DFT results

At the the learned potential PET-MAD, at its own relaxed structure and not DFT's level, Ba2Ca3PtTl2 in Fmmm shows a volume in a learned potential, at its own relaxed structure of 34.70 Å³ per atom, a formation energy in a learned potential, at its own relaxed structures of -0.538 eV per atom and an energy above rivals in a learned potential, at its own relaxed structures of 89 meV per atom.
At the the learned potential PET-OMATPES, at its own relaxed structure and not DFT's level, KFe4GeAs4 in Amm2 shows a volume in a learned potential, at its own relaxed structure of 20.62 Å³ per atom, a formation energy in a learned potential, at its own relaxed structures of -0.064 eV per atom and an energy above rivals in a learned potential, at its own relaxed structures of 146 meV per atom.
At the the learned potential PET-MAD, at its own relaxed structure and not DFT's level, K<sub>4</sub>Pb<sub>3</sub>Bi<sub>3</sub>Se<sub>10</sub> in C2/m, monoclinic shows a volume in a learned potential, at its own relaxed structure of 30.66 Å³ per atom, a formation energy in a learned potential, at its own relaxed structures of -0.865 eV per atom and an energy above rivals in a learned potential, at its own relaxed structures of 19 meV per atom.
According to the learned potential PET-MAD, at its own relaxed structure and not DFT's, Ba<sub>4</sub>CuO<sub>5</sub> in P2<sub>1</sub>/m, monoclinic has a volume in a learned potential, at its own relaxed structure of 19.37 Å³ per atom, a formation energy in a learned potential, at its own relaxed structures of -2.360 eV per atom and an energy above rivals in a learned potential, at its own relaxed structures of 79 meV per atom.
According to the learned potential PET-OMATPES, at its own relaxed structure and not DFT's, La2Mo2Co15 in R-3m has a volume in a learned potential, at its own relaxed structure of 13.45 Å³ per atom, a formation energy in a learned potential, at its own relaxed structures of 0.041 eV per atom and an energy above rivals in a learned potential, at its own relaxed structures of 78 meV per atom.
According to the learned potential PET-MAD, at its own relaxed structure and not DFT's, CsAgSe<sub>2</sub> in P4/nmm, tetragonal has a volume in a learned potential, at its own relaxed structure of 29.82 Å³ per atom, a formation energy in a learned potential, at its own relaxed structures of -0.606 eV per atom and an energy above rivals in a learned potential, at its own relaxed structures of 94 meV per atom.
At the the learned potential PET-MAD, at its own relaxed structure and not DFT's level, YPaN<sub>3</sub> in P2<sub>1</sub>/c, monoclinic shows a volume in a learned potential, at its own relaxed structure of 13.86 Å³ per atom, a formation energy in a learned potential, at its own relaxed structures of -1.803 eV per atom and an energy above rivals in a learned potential, at its own relaxed structures of 134 meV per atom.
At the the learned potential PET-OMATPES, at its own relaxed structure and not DFT's level, UO<sub>2</sub>F in Pnma, orthorhombic shows a volume in a learned potential, at its own relaxed structure of 12.20 Å³ per atom, a formation energy in a learned potential, at its own relaxed structures of -3.547 eV per atom and an energy above rivals in a learned potential, at its own relaxed structures of 112 meV per atom.
According to the learned potential PET-OMATPES, at its own relaxed structure and not DFT's, Np<sub>3</sub>O<sub>7</sub> in P-3m1, trigonal has a volume in a learned potential, at its own relaxed structure of 13.65 Å³ per atom, a formation energy in a learned potential, at its own relaxed structures of -3.333 eV per atom and an energy above rivals in a learned potential, at its own relaxed structures of 131 meV per atom.
According to the learned potential PET-MAD, at its own relaxed structure and not DFT's, PdZrTaS<sub>6</sub> in Cm, monoclinic has a volume in a learned potential, at its own relaxed structure of 19.42 Å³ per atom, a formation energy in a learned potential, at its own relaxed structures of -1.054 eV per atom and an energy above rivals in a learned potential, at its own relaxed structures of 103 meV per atom.
At the the learned potential PET-MAD, at its own relaxed structure and not DFT's level, YThW<sub>2</sub>N<sub>5</sub> in P4/mmm, tetragonal shows a volume in a learned potential, at its own relaxed structure of 12.65 Å³ per atom, a formation energy in a learned potential, at its own relaxed structures of -1.150 eV per atom and an energy above rivals in a learned potential, at its own relaxed structures of 148 meV per atom.
At the the learned potential PET-OMATPES, at its own relaxed structure and not DFT's level, MnNi<sub>4</sub>Ga in C2/m, monoclinic shows a volume in a learned potential, at its own relaxed structure of 11.35 Å³ per atom, a formation energy in a learned potential, at its own relaxed structures of -0.228 eV per atom and an energy above rivals in a learned potential, at its own relaxed structures of 81 meV per atom.
According to the learned potential PET-OMATPES, at its own relaxed structure and not DFT's, Mn<sub>2</sub>VO<sub>3</sub>F<sub>2</sub> in C2/c, monoclinic has a volume in a learned potential, at its own relaxed structure of 11.39 Å³ per atom, a formation energy in a learned potential, at its own relaxed structures of -2.513 eV per atom and an energy above rivals in a learned potential, at its own relaxed structures of 81 meV per atom.
At the the learned potential PET-OMat, at its own relaxed structure and not DFT's level, TbAu6In in Fm-3m shows a volume in a learned potential, at its own relaxed structure of 19.69 Å³ per atom, a formation energy in a learned potential, at its own relaxed structures of -0.294 eV per atom and an energy above rivals in a learned potential, at its own relaxed structures of 151 meV per atom.
At the the learned potential PET-OMATPES, at its own relaxed structure and not DFT's level, V<sub>3</sub>AsTe<sub>3</sub> in P6<sub>3</sub>/m, hexagonal shows a volume in a learned potential, at its own relaxed structure of 25.21 Å³ per atom, a formation energy in a learned potential, at its own relaxed structures of -0.572 eV per atom and an energy above rivals in a learned potential, at its own relaxed structures of 27 meV per atom.
At the the learned potential PET-OMATPES, at its own relaxed structure and not DFT's level, La<sub>5</sub>V<sub>3</sub>N<sub>10</sub> in P4mm, tetragonal shows a volume in a learned potential, at its own relaxed structure of 13.92 Å³ per atom, a formation energy in a learned potential, at its own relaxed structures of -1.438 eV per atom and an energy above rivals in a learned potential, at its own relaxed structures of 37 meV per atom.
According to the learned potential PET-MAD, at its own relaxed structure and not DFT's, Li<sub>2</sub>WTcO<sub>6</sub> in R3, rhombohedral has a volume in a learned potential, at its own relaxed structure of 10.01 Å³ per atom, a formation energy in a learned potential, at its own relaxed structures of -2.060 eV per atom and an energy above rivals in a learned potential, at its own relaxed structures of 135 meV per atom.
At the the learned potential PET-OMATPES, at its own relaxed structure and not DFT's level, Ce<sub>3</sub>Co<sub>2</sub>Si<sub>7</sub> in Cmmm, orthorhombic shows a volume in a learned potential, at its own relaxed structure of 17.12 Å³ per atom, a formation energy in a learned potential, at its own relaxed structures of -0.623 eV per atom and an energy above rivals in a learned potential, at its own relaxed structures of 63 meV per atom.
At the the learned potential PET-OMATPES, at its own relaxed structure and not DFT's level, CuMn4Ta3O12 in R3 shows a volume in a learned potential, at its own relaxed structure of 11.45 Å³ per atom, a formation energy in a learned potential, at its own relaxed structures of -2.435 eV per atom and an energy above rivals in a learned potential, at its own relaxed structures of 74 meV per atom.
At the the learned potential PET-OMATPES, at its own relaxed structure and not DFT's level, Ca<sub>2</sub>LaNiO<sub>5</sub> in P4/mbm, tetragonal shows a volume in a learned potential, at its own relaxed structure of 12.52 Å³ per atom, a formation energy in a learned potential, at its own relaxed structures of -2.690 eV per atom and an energy above rivals in a learned potential, at its own relaxed structures of 118 meV per atom.
According to the learned potential PET-MAD, at its own relaxed structure and not DFT's, SbF<sub>3</sub> in R-3, rhombohedral has a volume in a learned potential, at its own relaxed structure of 17.27 Å³ per atom, a formation energy in a learned potential, at its own relaxed structures of -2.438 eV per atom and an energy above rivals in a learned potential, at its own relaxed structures of 31 meV per atom. In experiments on SbF3 (Ama2), the volume is 16.76 Å³/atom (diffraction). In experiments on SbF3 (orthorhombic, Ama2), the formation enthalpy is -915.5 kJ/mol (298 K).
At the the learned potential PET-OMATPES, at its own relaxed structure and not DFT's level, NiHf<sub>2</sub>Te<sub>4</sub> in Pm, monoclinic shows a volume in a learned potential, at its own relaxed structure of 29.39 Å³ per atom, a formation energy in a learned potential, at its own relaxed structures of -0.891 eV per atom and an energy above rivals in a learned potential, at its own relaxed structures of -22 meV per atom.
At the the learned potential PET-OMATPES, at its own relaxed structure and not DFT's level, MnRuAs in P4/nmm, tetragonal shows a volume in a learned potential, at its own relaxed structure of 16.13 Å³ per atom, a formation energy in a learned potential, at its own relaxed structures of -0.383 eV per atom and an energy above rivals in a learned potential, at its own relaxed structures of 38 meV per atom. As measured, MnRuAs (P-62m) has a volume of 14.76 Å³/atom (diffraction).
At the the learned potential PET-OMATPES, at its own relaxed structure and not DFT's level, CuMnO<sub>3</sub> in Im-3, cubic shows a volume in a learned potential, at its own relaxed structure of 9.08 Å³ per atom, a formation energy in a learned potential, at its own relaxed structures of -1.428 eV per atom and an energy above rivals in a learned potential, at its own relaxed structures of 73 meV per atom.